formula  space group  system  lab value  method  remark  result
BCoCr  #62  -  -  r²SCAN  -  total magnetic moment per atom 0.00 Bohr magnetons per atom
BiZn2O3(OH)3  P21/m  -  -  r2SCAN+rVV10  -  G 31 GPa; modulus of elasticity in tension 83 GPa
BiO₉Ta₃  #62  -  -  r²SCAN  -  incompressibility 160 GPa
Fe₂GaIr₄Li  #25  -  -  r²SCAN  -  G 107 GPa; modulus of elasticity in tension 277 GPa
BaTb2O4  C2/m  no spin  -  r²SCAN  4f levels left out  calculated bandgap 3.69 eV
CsGaTe2  C2/c  -  -  r2SCAN+rVV10  -  average volume per atom 39.6 Å³ per atom
MgPt₂Ti  #225  -  -  r²SCAN  -  calculated bandgap 0.00 eV
KLiMgTe₂(100) surface  #119  against: InP  -  band alignment (HSE06, as a correction to r2SCAN+rVV10)  -  HSE06 CBO vs. InP 1.89 eV; HSE06 hole injection barrier from InP -0.31 eV; lowest carrier injection barrier from InP calculated with the HSE06 hybrid functional -0.31 eV
Ag₇Bi₈Br₄₈Cs₁₆In  #148  -  -  HSEsol  -  total magnetic moment per atom 0.00 Bohr magnetons per atom
RaCu2TiS4  Ama2  -  -  r2SCAN+rVV10  -  average volume per atom 22.2 Å³ per atom
BiCu₃Ni₂  #129  -  -  r²SCAN  -  average volume per atom 14.8 Å³ per atom
AgAlSe₄Si  #82  -  -  r2SCAN+rVV10  -  total magnetic moment per atom 0.00 Bohr magnetons per atom
Pb2PtSn3O12  Cmmm  (110) surface  -  r2SCAN+rVV10  -  E_surf 1.55 J/m2
O₄SiZn₂  #122  neutral V(O) defect  -  r2SCAN with the RPA's correction  -  V_O formation energy (RPA-corrected) 5.57 eV
FLi  -  -  formation enthalpy = -616.9 kJ/mol (298 K, NIST-JANAF thermochemical tables)  r2SCAN+rVV10  -  E_form -3.20 eV per atom
BeGa₂Se₄(103) surface  #121  -  -  r2SCAN+rVV10  -  E_surf 0.58 J/m2
PdZr2N3  P21/m  (10-1) surface  -  r²SCAN  -  work function Φ 4.19 eV
Ge₃HfSc₂(010) surface  #63  -  -  r²SCAN  -  E_surf 1.25 J/m2
CuInS2  C222  -  CuInS2 (chalcopyrite, I-42d): band gap = 1.43 eV  PBE0  -  calculated bandgap 1.92 eV
Cu₁₈Ga₈GdIn₉O₃₆  #1  -  -  r²SCAN  -  average volume per atom 12.5 Å³ per atom
BInMo  #63  -  -  r2SCAN+rVV10  -  average volume per atom 14.8 Å³ per atom
Co₃Ir₂Ni  #189  -  -  r²SCAN  -  site magnetic moment (max.) 2.09 μB; μ0M 1.19 T; abs((N_↑ − N_↓)/(N_↑ + N_↓)) at EF 22 %; energetic preference for ferromagnetism over the lowest-lying alternative ordering 101 meV per magnetic atom
BaI₃In  #62  -  -  PBEsol ΔSCF, scaled to measurement  -  estimated position of the lowest-energy 4f–5d absorption of trivalent cerium 3.44 eV
ordered Hf₀.₈Zr₀.₂N  #87  -  -  r²SCAN  -  E_form -1.90 eV per atom
In₇Pd₆Rh₂Zn  #227  -  -  r2SCAN+rVV10  -  Fermi-level density of states 0.32 per eV per atom
As₂CdO₆  #162  neutral V(O) defect  -  r²SCAN  -  change in net spin moment caused by a single vacancy 0.00 μB
ordered Cd₀.₅Zn₀.₅SnN₂  #31  -  -  the study of doping limits (r2SCAN+rVV10, against HSE06's band edges)  -  E_pin(p-type) − E_VBM 1.29 eV; CBM energy minus n-type Fermi-level pinning energy -1.61 eV
Hf₅Si₄  #92  -  -  r²SCAN  -  average volume per atom 17.7 Å³ per atom
CoMnS₂  #122  -  -  r²SCAN  -  calculated bandgap 0.80 eV
Lu₂Mg₃O₆  #70  -  -  r²SCAN  -  density ρ 6.64 g/cc; ΔE vs. competing phases 134 meV atom⁻¹; energy of cohesion 6.05 eV per atom
FO₃₅Pb₁₂TcTi₁₁  #42  -  -  HSEsol  -  E_form -2.37 eV per atom
Mg₉P₂₀PdSi₁₀  #1  -  -  HSE  -  calculated bandgap 1.63 eV